Computed values

Q: What does HSE06 + SOC give for conduction electrons in monoclinic YCrO4F (#12)?
A: The maximum PF/τ at room temperature is 5.4 ×10¹⁰ W/(m K² s), the maximum PF/τ at 600 K is 12 ×10¹⁰ W/(m K² s) and the maximum PF/τ at 900 K is 16 ×10¹⁰ W/(m K² s).

Task: estimate the HSE06 + SOC result for hole-type charge carriers in cubic SrMgNiH4 (#198).
Answer: S (300 K, doping 1e+18 cm⁻³) 710 uV/K, S (300 K, doping 1e+19 cm⁻³) 512 uV/K, S (300 K, doping 1e+20 cm⁻³) 315 uV/K and S (300 K, doping 1e+21 cm⁻³) 132 uV/K

Q: What does DFT-r2SCAN give for calcite-type cadmium(II) carbonate (remark: without LO-TO splitting)?
A: The highest-frequency Γ mode without LO–TO splitting is 1404 cm⁻¹.
As measured, it has a highest zone-centre phonon of 1393 cm⁻¹ (powder, Raman at ambient conditions).

Q: What does r2SCAN and PBEsol+U give for rhombohedral Cr4Se3S3 (#146)?
A: The static k value is 22.4.

Q: What does r2SCAN and r2SCAN+rVV10 give for Ag2HgSiSe3S (Cm)?
A: The n for E ∥ (θ = 33° from z, φ = 0° from x) is 2.732, the n for E ∥ (θ = 57° from z, φ = 180° from x) is 2.811 and the n (E ∥ b) is 2.994.

Q: What does r2SCAN+rVV10 give for monoclinic SnGeS3 (#14)?
A: The phonon contribution to the Helmholtz free energy (T = 50 K) is 36 meV atom⁻¹, the phonon contribution to the Helmholtz free energy (T = 100 K) is 32 meV atom⁻¹, the phonon contribution to the Helmholtz free energy (T = 200 K) is 12 meV atom⁻¹, the phonon contribution to the Helmholtz free energy (T = 298 K) is -18 meV atom⁻¹, the phonon contribution to the Helmholtz free energy (T = 600 K) is -150 meV atom⁻¹ and the phonon contribution to the Helmholtz free energy (T = 1000 K) is -384 meV atom⁻¹.

Q: What does HSE06 + SOC give for electrons in Ga2Te2S (Imm2)?
A: The S (300 K, doping 1e+18 cm⁻³) is -437 uV/K, the S (300 K, doping 1e+19 cm⁻³) is -246 uV/K, the S (300 K, doping 1e+20 cm⁻³) is -101 uV/K and the S (300 K, doping 1e+21 cm⁻³) is -50 uV/K.

Q: What does r2SCAN+U give for MgFeTi4O10 (Amm2) (at 300 K)?
A: The third-order force as a percentage of the second-order force for classical thermal displacements is 14, the % of heat-carrying phonon scattering from 4ph processes is 7 and the wave-like tunneling share of κL in percent is 10.

Task: estimate the DFT-r2SCAN result for spinel tritin tetranitride (#227) (600 K).
Answer: heat-carrier mean free path (median) 120 nm, median velocity of the phonons responsible for heat conduction 3.5 km/s and median lifetime of heat-carrying phonons 33 ps

Q: What does r2SCAN+U give for nickelaustinite CaNi(AsO4)(OH) (600 K)?
A: The 50% quantile of the κL-weighted phonon frequency distribution is 66 cm⁻¹ and the 90% quantile of the κL-weighted phonon frequency distribution is 132 cm⁻¹.

Q: What does r2SCAN+rVV10 give for Cs3ZnBr5 (I4/mcm)?
A: The Cs-projected mean phonon frequency is 54 cm⁻¹, the Zn-projected mean phonon frequency is 155 cm⁻¹ and the Br-projected mean phonon frequency is 86 cm⁻¹.

Q: What does DFT-r2SCAN give for orthorhombic BaCaTa2O7 (#71)?
A: The conduction-band Fröhlich electron–phonon coupling constant is 2.78, the electron polaron binding energy is 198 meV, the m*_pol (electron) is 1.5 m_0, the hole polaron coupling constant (Froehlich alpha) is 6.38 and the average longitudinal optical (LO) phonon energy is 71 meV.